DFT-PBE predicts that Mg3ZnSe4 [P-43m, no. 215] has a volume of 26.1 Å³ per atom.
DFT-PBE predicts that LuSi2NbO8 [I-4m2, no. 119] has a hole mass (harmonic mean over directions) of 3.084 m_e.
AM05 predicts that Fe5B2Si [I4/mcm, no. 140] (-0.75% uniaxial strain along [001]) has a density of states within about 0.4 eV of the Fermi level of 0.905 states/eV per atom, a spin polarisation near the Fermi level of -41.97 % and a largest spin moment on one atom of 2.062 μB.
DFT-PBEsol predicts that Sr2ZnTeO6 [C2/m, no. 12] (-0.75% biaxial strain in the (001) plane) has an electron effective mass of 0.38 electron masses.
PBE+U predicts that Zn2V3CoO8 [Cmc2_1, no. 36] has a volume of 11.1 Å³ per atom.
CHGNet 0.3.0 (machine-learned potential) gives Co2RuO4 [Imma, no. 74] (+2% uniaxial strain along [010], other dimensions held) an energy relative to the unstrained cell of -11.04 meV/atom and a uniaxial stress, positive in tension of -2.161 GPa.
DFT-PBE gives delta-hafnium(III) nitride a bulk modulus of 272 GPa. Experiment gives it a bulk modulus of 306 GPa (rock salt).
PBE0@PBE gives a two-dimensional crystal of PbSnO2 (remark: doubtful) an ionization energy of 6.64 eV.
DFT (LDA) predicts that a two-dimensional crystal of germanium(II) selenide (-1.5% biaxial strain in its plane) has an ionization energy of 4.15 eV.
PET-OMat-S (machine-learned potential) gives Hf2ZrCrC4 [C2/m, no. 12] (remark: without LO-TO splitting) a highest zone-center phonon of 694 cm⁻¹.
DFT-PBEsol predicts that Na3Co3GeO8 [P2/m, no. 10] has a mean distance from the Co site to its 6 nearest neighbours of 1.917 Å.
GLLB-SC predicts that SnGeN2 [Ima2, no. 46] (-1.5% biaxial strain in the (001) plane) has a hole mass (harmonic mean over directions) of 0.615 m_e.
HSE06@PBE predicts that HfSi3O8 [C2/m, no. 12] (+0.75% shear strain between [010] and [100]) has a theoretical smallest direct gap of 5.513 eV.
DFT-PBEsol predicts that SrMgAgN [F-43m, no. 216] (remark: without LO-TO splitting) has a highest zone-center phonon of 186 cm⁻¹.
DFT-PBE predicts that AgTaS3 [R3c] has a volume of 20.7 Å³ per atom. Experiment gives AgTaS3 (Cmc21) a volume of 18.39 Å³/atom (diffraction).
HSE06@PBE predicts that SnSi3O8 [Immm] (-3% biaxial strain in the (001) plane) has a theoretical smallest direct gap of 6.038 eV.
AM05 gives W2CO [P-6m2, no. 187] (at 15 GPa) a density of states within about 0.2 eV of the Fermi level of 0.475 states/eV per atom and a mean Fermi velocity of 5.846 10⁵ m/s.
PET-MAD-S 1.6 (machine-learned potential) gives potassium chlorostannate [Fm-3m, no. 225] (+2.4% uniaxial strain along [110]) a volume of 28.1 Å³ per atom. When unstrained K2SnCl6 (Fm-3m) is measured, the volume is 27.45 Å³/atom (diffraction).
WC predicts that β-trisilicon tetranitride (at 15 GPa) has a hole mass (harmonic mean over directions) of 0.975 m_e.
DFT-PBE gives Y2HfGeO7 [Cm] (at 2.5 GPa) a volume of 12.5 Å³ per atom.
GFN1-xTB (tight binding) gives SiGe [P-6m2, no. 187] (-1% biaxial strain in the (10-10) plane) a volume of 22.9 Å³ per atom.
MACE-MPA-0 (machine-learned potential) gives AsPO5 [Cc] a volume of 15.3 Å³ per atom. As measured, AsPO5 (P212121) has a volume of 11.14 Å³/atom (diffraction).
DFT-PBE predicts that RbCa4AsO3 [P-6m2, no. 187] has a lattice constant a of 7.429 Å, a lattice constant c of 4.716 Å, a density of 2.716 g/cm³, a mean distance to the nearest neighbour of 2.399 Å, a shortest distance from O to its first shell of neighbours of 2.191 Å and a longest distance from O to its first shell of neighbours of 2.241 Å.
DFT-PBEsol gives half-Heusler TiPtSn [F-43m] (+3% biaxial strain in the (001) plane, other dimensions held) a theoretical band gap of 0.69 eV.
MACE-MPA-0 (machine-learned potential) gives Al4P2BiSb [Pmm2] (-1.2% uniaxial strain along [010]) a volume of 25.3 Å³ per atom.
DFT-PBE predicts that Pd6GeSi2 [P-6, no. 174] (-2.25% uniaxial strain along [0001]) has a lattice constant a of 6.683 Å, a lattice constant c of 3.425 Å, a density of 9.621 g/cm³, a mean distance to the nearest neighbour of 2.497 Å, a shortest distance from Pd to its first shell of neighbours of 2.446 Å and a longest distance from Pd to its first shell of neighbours of 2.942 Å.
SCAN gives LiCu5 [P6/mmm, no. 191] a theoretical band gap of 0.00 eV.
DFT (LDA) gives MnFePtNi [Pmmm, no. 47] (-1.5% uniaxial strain along [100]) a density of states within about 0.2 eV of the Fermi level of 1.252 states/eV per atom, a spin polarisation near the Fermi level of -24.16 % and a largest spin moment on one atom of 3.052 μB.
PET-OMat-S (machine-learned potential) predicts that ThCu2Sn2 [P4/nmm] (-2% biaxial strain in the (001) plane) has an energy relative to the unstrained cell of 4.553 meV/atom and a mean in-plane stress, positive in tension of -1.839 GPa.
PBE+D3(BJ) gives TaWSSe3 [P3m1, no. 156] (+0.75% biaxial strain in the (0001) plane) a density of states within about 0.2 eV of the Fermi level of 0.444 states/eV per atom, an energy relative to the unstrained cell of 1.638 meV/atom and a mean in-plane stress, positive in tension of 1.780 GPa.
rev-vdW-DF2 predicts that FeS [P4/nmm] has a density of 4.607 g/cm³, a mean distance to the nearest neighbour of 2.165 Å, a lattice constant a of 3.571 Å, a lattice constant c of 4.969 Å and a mean distance from the S site to its 4 nearest neighbours of 2.165 Å. Experimentally, it has a density of 4.3 g/cm³ (mackinawite, natural mineral, minor Ni, calculated from X-ray cell) and a = 3.68 Å (mackinawite).
MS2 predicts that HfNbW2Mo2 [Imm2, no. 44] has a theoretical band gap of 0.00 eV.